| compound | space group | case | theory | remark | result | experiment |
|---|---|---|---|---|---|---|
| NbPd2 | Cmcm | - | DFT-r2SCAN | - | electron-phonon coupling parameter 0.669; mean free path of electrons at 300 K 3.529 nm | - |
| SrNi2Si2N | #139 | - | r2SCAN-L | - | cell volume per atom 14.6 Å3/atom | - |
| Y3Zr2TiN6 (yttrium zirconium titanium nitride) | #12 | - | PET-OMAD-S (machine-learned potential) | - | shear modulus (VRH average) 145.5 GPa; E_VRH 352.2 GPa; maximum zone-centre vibrational frequency of the computational cell 578.2 cm^-1; excess enthalpy over a mechanical mixture of R-3m YTiN2 and R-3m YZrN2 13.47 meV per atom; Poisson's ratio from the Hill-averaged bulk and shear moduli 0.210; longitudinal wave speed c_L in a polycrystal 7.811 km/s | - |
| HgCdSTe | #160 | - | DFT (LDA) | - | cell volume per atom 28.0 Å3/atom | - |
| Zr3C2N | P-3m1 | - | HSE12s | - | density of states within about 0.2 eV of the Fermi energy 0.142 states/eV per atom | - |
| SrPb4S5 (strontium lead sulfide) | #71 | - | DFT-PBEsol | - | hole effective mass (harmonic mean over directions) 0.196 m_0; shear modulus (VRH average) 31.61 GPa; E_VRH 80.43 GPa; maximum zone-centre vibrational frequency of the computational cell 235.6 cm^-1; Poisson's ratio from the Hill-averaged bulk and shear moduli 0.272; longitudinal wave speed c_L in a polycrystal 3.827 km/s | - |
| W2Ru2CN | Pm | - | r2SCAN+SOC | - | density of states within about 0.2 eV of the Fermi energy 0.466 states/eV per atom | - |
| Rh-Pt compound RhPt | #129 | - | DFT-PBEsol | - | density of states within about 0.2 eV of the Fermi energy 1.636 states/eV per atom; mean magnitude of the group velocity on the Fermi surface 3.484 10⁵ m/s; direction-averaged Drude plasma frequency 7.567 eV; free-carrier plasma energy in the ab plane 7.913 eV; bare c-axis plasma frequency ω_p,c 6.822 eV; directionally averaged resistivity–mean free path product 4.332 10⁻¹⁶ Ω m² | - |
| Sr2AuP (strontium gold phosphide) | #225 | - | DFT-PBEsol | without LO-TO splitting | highest phonon wavenumber at q = 0 (without LO–TO splitting) 156 cm^-1 | - |
| delafossite CuAlO2 | #166 | +1.6% uniaxial strain along [11-20] | DFT-PBEsol | - | cell volume per atom 10.0 Å3/atom | unstrained CuAlO2 (R-3m): volume 10.04 Å³/atom (diffraction) |
| TiNiAl | P63/mmc | - | DFT-HSE06 | - | B_0 147 GPa | - |
| Ta-Nb-Au compound TaNb2Au6 | #166 | at 6 GPa | DFT-r2SCAN | - | a-axis length 7.987 Å; length of lattice vector c 8.165 Å; theoretical density 17.10 g/cm3; average nearest-neighbor distance 2.677 Å; smallest first-neighbour distance of gold 2.660 Å; maximum distance from Au to its first-shell neighbors 2.994 Å | - |
| SnSi5 (tin silicide) | #10 | - | DFT-r2SCAN | - | E_form 0.09 eV/atom | - |
| RbZnCdBO3Cl2 | R3 | - | DFT-r2SCAN | - | cell volume per atom 23.5 Å3/atom | - |
| AgSeF6 | Fm-3m | - | MS1 | - | density of states within about 0.2 eV of the Fermi energy 0.150 states/eV per atom | - |
| Mo-Pt compound MoPt3 | #59 | +0.8% biaxial strain in the (100) plane | PET-OMat-S (machine-learned potential) | - | cell volume per atom 15.6 Å3/atom | - |